DFT results

At the HSE06 level, a (112̄0) slab of Ge₆SiC in R3m (film thickness 3.8 Å) shows a calculated smallest valence-to-conduction band gap at the same k-point of 1.164 eV.
According to HSE06, the (11-20) surface of ScSH in P-6m2 (5.2 Å film) has a calculated smallest valence-to-conduction band gap at the same k-point of 1.800 eV.
At the GLLB-SC level, wurtzite LiBr in P63mc shows a calculated smallest valence-to-conduction band gap at the same k-point of 8.511 eV. In the lab, LiBr (NaCl structure, Fm-3m) shows a band gap of 7.95 eV.
According to r²SCAN, a (112̄0) slab of strontium zinc oxide SrZnO₂ in R3̄m (film thickness 5.7 Å) has a calculated smallest valence-to-conduction band gap at the same k-point of 2.768 eV. Measurements on SrZnO2 (Pnma) find a band gap of 3.95 eV (nanostructure, optical absorption edge).
At the HISS level, a (010) slab of scandium telluride Sc₂Te₃ in Immm (film thickness 8.7 Å) shows a calculated smallest valence-to-conduction band gap at the same k-point of 1.755 eV.
According to HSE06, a (100) slab of BiSO in I4/mmm (film thickness 7.8 Å) has a calculated smallest valence-to-conduction band gap at the same k-point of 1.668 eV.
At the HSEsol+SOC level, a two-dimensional (2D) nanosheet of calcium thorium bromide CaThBr₆ in Pmma (2 monolayers) (remark: doubtful: the cell may not be fully relaxed) shows a calculated smallest valence-to-conduction band gap at the same k-point of 3.147 eV.
At the HSE06+D3 level, a two-dimensional (2D) nanosheet of gamma′-GaSe (3 monolayers) shows a calculated smallest valence-to-conduction band gap at the same k-point of 2.175 eV. In experiments on bulk GaSe (mixed γ-ε), the smallest direct gap is 2.13 eV (single crystal, 1.5 K, at zone centre, mixed γ-ε stacking, exciton series fit).
At the HSE12s level, Ga₅PAs₄ in I4̄m2 shows a calculated smallest valence-to-conduction band gap at the same k-point of 1.687 eV. Experiment gives Ga5PAs4 (alloy, F-43m) a band gap of 1.62 eV (300 K).
At the r²SCAN level, a (110) slab of scandium copper selenide ScCuSe₂ in C2/m (film thickness 11.1 Å) shows a calculated smallest valence-to-conduction band gap at the same k-point of 1.461 eV.
According to HISS+SOC, a (112̄0) slab of Ga₃AlPSb₃ in P3m1 (film thickness 4.2 Å) has a calculated smallest valence-to-conduction band gap at the same k-point of 2.226 eV.
According to EV93, B₄PAs₂Sb in Cm has a calculated smallest valence-to-conduction band gap at the same k-point of 1.306 eV.
According to HISS, a (112̄0) slab of KHS in R3m (film thickness 9.8 Å) has a calculated smallest valence-to-conduction band gap at the same k-point of 4.547 eV.
According to HSE12, Ga₂PAs in P2₁/m has a calculated smallest valence-to-conduction band gap at the same k-point of 1.342 eV. As measured, GaP0.5As0.5 (alloy, F-43m) has a smallest direct gap of 2.04 eV (polycrystal, 1e+17 carriers per cm³, 300 K, electroreflectance).
According to HSEsol, a thin (0001)-oriented layer of Ge₃N₄ (approximately 8 Å thick, with As on the outermost N sites) has a calculated smallest valence-to-conduction band gap at the same k-point of 2.083 eV.
According to optB88-vdW, a (100) slab of CdHg₄SSe₄ in Imm2 (film thickness 8.6 Å) has a calculated smallest valence-to-conduction band gap at the same k-point of 0.879 eV.
According to HISS+SOC, a (110) slab of lead tin sulfide Pb₄SnS₅ in C2/m (film thickness 7.8 Å) has a calculated smallest valence-to-conduction band gap at the same k-point of 1.881 eV.
According to HLE17, the (11-20) surface of Cs4BeP2 in R-3m (14.9 Å film) has a calculated smallest valence-to-conduction band gap at the same k-point of 0.931 eV.
At the HSE06+D3 level, a two-dimensional (2D) nanosheet of sodium hafnium iodide Na₂HfI₆ in R3̄ (2 monolayers) shows a calculated smallest valence-to-conduction band gap at the same k-point of 3.434 eV.
According to PBEsol, a thin (100)-oriented layer of bismuth aluminum oxide BiAlO₃ (~8 Å thick, indexed on the ordered crystal's axes, outermost Bi replaced by Y) has a calculated smallest valence-to-conduction band gap at the same k-point of 2.808 eV.
According to HSE06+D3(BJ), a two-dimensional (2D) nanosheet of Hf₄Se₅Te₃ in Pm (number of layers: 1) has a calculated smallest valence-to-conduction band gap at the same k-point of 0.656 eV.
According to HSE12, a (112̄0) slab of Na-Li-Ca-Bi compound Na₂Li₂CaBi₂ in R3̄m (film thickness 7.4 Å) has a calculated smallest valence-to-conduction band gap at the same k-point of 1.118 eV.
According to HSE06, a (010) slab of MgSbSe₂I in C2/m (film thickness 6.1 Å) has a calculated smallest valence-to-conduction band gap at the same k-point of 1.193 eV.
According to N12-SX, a (110) slab of potassium barium mercury antimonide KBaHgSb in F4̄3m (film thickness 11.6 Å) has a calculated smallest valence-to-conduction band gap at the same k-point of 1.367 eV.
According to vdW-DF-cx, a two-dimensional (2D) nanosheet of In₂Te₅(II) (3 monolayers) has a calculated smallest valence-to-conduction band gap at the same k-point of 0.954 eV.
At the vdW-DF3-opt1 level, a (112̄0) slab of yttrium silver sulfide YAgS₂ in P3m1 (film thickness 4.0 Å) shows a calculated smallest valence-to-conduction band gap at the same k-point of 2.312 eV.
According to HISS, a (001) slab of CaGeO₃ perovskite in Pnma (film thickness 7.9 Å) has a calculated smallest valence-to-conduction band gap at the same k-point of 4.037 eV.
According to N12, a two-dimensional (2D) nanosheet of tungsten molybdenum sulfide W₂Mo₃S₁₀ in Cm (2 monolayers) has a calculated smallest valence-to-conduction band gap at the same k-point of 1.617 eV. Measurements on Mo0.6W0.4S2 (alloy, P63/mmc) find an optical gap of 1.83 eV (film, 5.2 nm, A exciton peak in optical transmission).
According to HSE06, a (010) slab of InGa₂P₂Sb in Imm2 (film thickness 8.2 Å) has a calculated smallest valence-to-conduction band gap at the same k-point of 1.047 eV.
At the LDA level, the calcium vanadium oxide CaV₂O₆ in C2/c shows a calculated smallest valence-to-conduction band gap at the same k-point of 3.214 eV.
At the HISS level, the silver indium gallium telluride Ag₂InGaTe₄ in I4̄2m shows a calculated smallest valence-to-conduction band gap at the same k-point of 0.901 eV. Experimentally, AgGa0.5In0.5Te2 (alloy, I-42d) has a band gap of 1.14 eV (film, optical absorption).
According to HSE12, a (112̄0) slab of potassium scandium oxide KScO₂ in P6₃/mmc (film thickness 4.8 Å) has a calculated smallest valence-to-conduction band gap at the same k-point of 3.576 eV.